Simulation summary

ordered Ga0.5Al0.5Te (P63mc), carriers: electrons
functional: PBEsol, with HSE06's band energies
μn from full matrix elements, maximum over axes: 210 cm2/V·s
μe ⊥ c (tetragonal, trigonal or hexagonal): 210 cm2/V·s
electron mobility along the c axis of a tetragonal, trigonal or hexagonal crystal: 160 cm2/V·s
electron mobility weighted by the density-of-states effective mass to the power 3/2: 130 cm2/V·s
electron momentum scattering time: 38 fs
n-type Seebeck coefficient magnitude predicted by that model for 10¹⁸ carriers/cm³: 410 μV K⁻¹

TeSeO4 (Pmc21)
functional: HSE06, on the structure from r2SCAN+rVV10
ε∞ (HSE06): 4.25

Ba6Sr2Pd (Fm-3m)
functional: r2SCAN+rVV10
V/N: 57.0 Å³/atom

strontium tellurite (P21/c), temperature: 300
functional: Boltzmann equation in r2SCAN
mean relative phonon linewidth at 300 K (r2SCAN): 3.0 %
relative coherence contribution to the lattice thermal conductivity at 300 K (r2SCAN): 31 %

ScHf2Ta3C6 (C2/m)
functional: r2SCAN, for the best-conducting or the mean polarisation
remark: above a zero of ε1 at 1.60 eV that is too damped to count
lowest plasmon energy ħω_p (highest-conductivity or averaged polarization): 22.19 eV

YAsO4 (P21/c)
functional: DFT-r2SCAN
κ_lat along the a axis at 300 K from the phonon Boltzmann equation in r2SCAN: 3.08 W/m-K
κph(300 K) parallel to b from the Peierls–Boltzmann equation at the r²SCAN level: 3.00 W/m-K
c-axis κ_lat at 300 K from first-principles Boltzmann transport (r²SCAN): 3.32 W/m-K
r2SCAN BTE mean free path Λ50 at 50% thermal conductivity accumulation at 300 K: 11.1 nm
lattice contribution to the thermal conductivity at 300 K (directional average, single isotope per element, r2SCAN + BTE): 3.13 W/m-K
relative weight of four-phonon processes in the scattering of heat-conducting phonons at 300 K (r2SCAN Boltzmann transport): 8.0 %

ZnFeOF3 (P21/m)
functional: r2SCAN+U
E_form: -2.27 eV per atom

NF3 (F23)
functional: r2SCAN+rVV10
net magnetic moment μ: 0.00 μ_B/atom

Al2SnTe (I-42d)
functional: HSE06+D3
V/N: 29.0 Å³/atom

vanadium dioxide(B)
functional: DFT-r2SCAN
V/N: 11.3 Å³/atom
lab value: volume = 11.42 Å³/atom (diffraction)

barium tritelluride (P-421m)
functional: DFT-r2SCAN
D_calc: 5.96 g/cm^3
formation energy with respect to competing phases: 6 meV atom⁻¹
crystal binding energy relative to isolated atoms: 3.28 eV per atom

KNa5V2O2S6 (P21)
functional: DFT-HSE06
calculated direct band gap: 3.00 eV
D_calc: 2.22 g/cm^3
formation energy with respect to competing phases: 12 meV atom⁻¹

InSnGeAs (R3m)
functional: r2SCAN+rVV10
D_calc: 5.58 g/cm^3
formation energy with respect to competing phases: 40 meV atom⁻¹
crystal binding energy relative to isolated atoms: 3.45 eV per atom

HgCdGa (I4mm)
functional: r2SCAN+rVV10, from the Fermi surface
mean plasma energy ħω_p: 7.95 eV

RbTi2V3O12 (R-3c)
functional: r2SCAN+U
compression modulus: 99 GPa

CdTiO3 (Pna21)
functional: HSEsol
calculated energy band gap: 3.94 eV
lab value: CdTiO3 (Pnma): band gap = 2.8 eV (powder, diffuse reflectance)